Calculated properties

Compound & Space group & Case & Method & Remark & Result & experiment \\
\hline
Y$_2$PSe & No. 123 & - & r2SCAN+rVV10 & - & formation enthalpy -2.0 eV per atom & - \\
CdGa4ON4 & R3m & no spin & r2SCAN meta-GGA & - & formation enthalpy -0.7 eV per atom & - \\
Sr$_2$SiB$_2$O$_7$ & No. 113 & - & HSE06 hybrid DFT & - & calculated E$_g$ 7.0 eV & - \\
rhombohedral AsNaS2Sc2 & No. 166 & - & the study of doping limits (r2SCAN, against HSE06's band edges) & - & Fermi-level limit for hole doping, measured upward from the top of the valence band -0.12 eV; upper limit of the Fermi level under n-type doping, measured down from the CBM -0.65 eV & - \\
K$_5$Ba$_3$O$_3$ & No. 129 & - & r2SCAN meta-GGA & the magnetic order is undecided & total magnetic moment per atom 0.0 Bohr magnetons per atom & - \\
rutile-type ZrO$_2$ & - & - & HSE06 hybrid DFT & - & calculated smallest direct gap 5.28 eV; calculated electronic band gap E$_g$ with SOC included 5.24 eV; mass per unit volume 5.35 g/cm^3; formation energy with respect to competing phases 51 meV per atom & ZrO2 (P21/c): band gap 5.5 eV; ZrO2 (baddeleyite, P21/c): density 5.85 g/cm³; ZrO2 (monoclinic, P21/c): smallest direct gap 5.3 eV (electron energy loss spectroscopy) \\
skutterudite IrP3 & Im-3 & temperature: 300, mass of: P, mass: 8.0 & Boltzmann equation in r2SCAN, with P's mass set to 8 & - & average frequency-normalised phonon broadening at 300 K from Boltzmann transport in r2SCAN with a modified mass for one element 0.23 %; four-phonon contribution to the total scattering rate of heat-carrying phonons at 300 K with one element's mass modified (BTE, r2SCAN) 2.1 %; phonon mean free path at 50% cumulative lattice thermal conductivity at 300 K (BTE, r2SCAN, one element's mass changed) 829.0 nm & - \\
TiRe$_2$O$_6$ & No. 162 & - & HSE06 hybrid DFT & - & calculated E$_g$ 0.1 eV & - \\
Sc3SbTe2 & Cmcm & spin-orbit: if heavy & the Boltzmann equation for a metal (on r2SCAN's electron-phonon coupling, with PBEsol's spin-orbit correction) & - & phonon-limited electrical resistivity at 300 K (r2SCAN, including any spin-orbit correction) 25.55 μΩ-cm; electron-phonon resistivity at 300 K along the direction of highest conductivity 18.08 μΩ-cm; resistivity anisotropy ρ$_{max}$/ρ$_{min}$ 1.79; electron mean free path λ at 300 K (r2SCAN, with any SOC correction) 8.8 nm; electron Drude lifetime τ$_D$ at T = 300 K from r2SCAN, with spin–orbit correction if any 19.0 fs; r2SCAN resistivity of a square wire of width 8 nm at 300 K, including any spin-orbit correction 33.4 μΩ-cm & - \\
Pb2ScSbO6 & R3 & - & r2SCAN meta-GGA & - & mass per unit volume 8.35 g/cm^3; formation energy with respect to competing phases 20 meV per atom; cohesive energy (E$_{coh}$) 4.96 eV per atom & - \\
Cs$_4$Cu$_2$Cd$_5$S$_8$ & No. 50 & - & r2SCAN meta-GGA & - & cell volume per atom 28 A^3/atom & - \\
CoAlO$_3$ & No. 161 & temperature: 300 & r2SCAN meta-GGA & - & κ$_L$ along c at 300 K (r2SCAN-BTE) 68.46 W/(m·K) & - \\